Simulation summary

When ScYO4 (Cm) is calculated with r2SCAN+D3(BJ)-ATM, the theoretical direct band gap is 4.152 eV.

We ran PBEsol+U on TaAlO4 (F-43m) and found that its lowest ω_opt(Γ) (< 0 if imaginary) is 54.40 1/cm.

We ran GW (G₀W₀@r2SCAN) on GaAl2P2As (Imm2) and found that its theoretical band gap is 2.2 eV.

We ran WC on FeB (Cmcm) and found that its magnetic moment per atom is 0.7 Bohr magnetons per atom. Measurements on FeB (Pnma) find a saturation moment per atom of 0.549 μB (powder, magnetometry).